crystal & symmetry & case & expt. & method & remark & work function [eV] \\
\hline
PuPt2Si2 & P4/nmm & (1 0 0) slab, d_slab = 8.4 Å & - & r²SCAN & not the ground state & 4.3 \\
Mg3Ga & - & (111) film, about 12 Å thick & - & MVS & doubtful: the run may have ended in a false, metastable or unconverged electronic or spin state & 3.8 \\
MgZnGa & P-6m2 & (11-20) surface, 6.5 Å film & - & HSE & - & 4.2 \\
Pd & Fm-3m & (1 1 1) slab, d_slab = 4.5 Å & work function = 5.67 eV ((111) face, from a review of measurements) & r²SCAN & - & 5.2 \\
Nb2Co2In & P4/mbm & (100) surface, 3.5 Å film & - & r2SCAN+SOC & - & 4.2 \\
TaIrSi & Pnma & (001) surface, 3.6 Å film & - & r²SCAN & - & 4.2 \\
HfSTe & - & Br_S center in a sheet, x_Br = 8.33% & - & GGA-PBEsol & - & 4.8 \\
orthorhombic RuB2 & - & (1 0 0) slab, d_slab = 5.7 Å & - & GGA-PBEsol & - & 5.1 \\